Computed values

With PBE+D3, we obtain for a sheet of Al3BN4 an electron affinity of 2.4 eV. Calculations on the (010) surface of MgZn3O4 (space group Cm) (4.9 Å film) with RPBE yield an ionization energy of 5.3 eV. With DFT-PBEsol, we obtain for the (100) face of polar orthorhombic zirconium dioxide (thickness t = 10.6 Å) (remark: doubtful: it includes the strain energy of another functional's geometry) a surface energy of 1.5 J/m2. As measured, ZrO2 (monoclinic, P21/c) has a mean surface energy of 3.4 J/m² (surface enthalpy, anhydrous surface, averaged over facets, calorimetry on nanoparticles). With DFT-PBE, we obtain for a neutral Sc-on-Y antisite (Sc_Y) in orthorhombic YSc2N3 (space group Pmmm, orthorhombic) (24-atom cell, μi = μi(pure element)) (remark: doubtful: it includes the strain energy of another functional's geometry) a defect formation energy of -0.8 eV. Calculations on orthorhombic GeHf2O6 (space group C222, orthorhombic) with DFT-PBEsol (remark: doubtful: it includes the strain energy of another functional's geometry) yield an energy of formation of -2.8 eV/atom. Calculations on In4N3Br3 (space group Cm) with MACE-MPA-0 (machine-learned potential) yield an elastic Debye temperature of 169.9 K. Calculations on tetragonal TiWTe8 (space group P422, tetragonal) with PET-MAD-S 1.6 (machine-learned potential) yield a volume of 30 Å³/atom. Calculations on a sheet of TiMoS4 (space group Pm) (1 layer) with PBE+D3(BJ) yield a computed band gap of 0.0 eV. Calculations on hexagonal CaEu (space group P-6m2, hexagonal) with DFT-PBE yield a bulk modulus of 15 GPa. Calculations on an atomically thin sheet of rhombohedral PbSiCS (space group R3m, rhombohedral) (1 monolayer) with PBEsol+D3 yield a mean electron mass of 0.24 m_e. With DFT-PBEsol, we obtain for a neutral missing O atom (V_O) (site 3 of 3) in orthorhombic ordered Hf0.25Ti0.75O2 (space group Cmmm, orthorhombic) (24-atom cell, μi = μi(pure element)) a defect formation energy of 4.8 eV. With DFT-PBE, we obtain for rock-salt SnTe (space group Fm-3m) a volume of 33 Å³/atom. In the lab, it shows a volume of 31.45 Å³/atom (diffraction). With DFT-PBEsol, we obtain for the (100) surface of MnP-type PtGe (space group Pnma) (11.5 Å film) a work function of 4.9 eV. Calculations on monoclinic Li3FeN2 (lithium iron nitride) (space group C2/c, monoclinic) with DFT-PBE yield a density of states within about 0.4 eV of the Fermi level of 0.354 states/eV per atom, a spin polarisation near the Fermi level of -40.63 % and a largest spin moment on one atom of 0.805 μB. Calculations on monoclinic ordered Zr0.5Ti0.5O2 (space group C2/m, monoclinic) with SevenNet-l3i5 (machine-learned potential) yield a volume of 14 Å³/atom. With PET-OMat-S+D3(BJ) (machine-learned potential), we obtain for monoclinic CdZn5Se5Te (space group Cm, monoclinic) a bulk modulus of 57 GPa.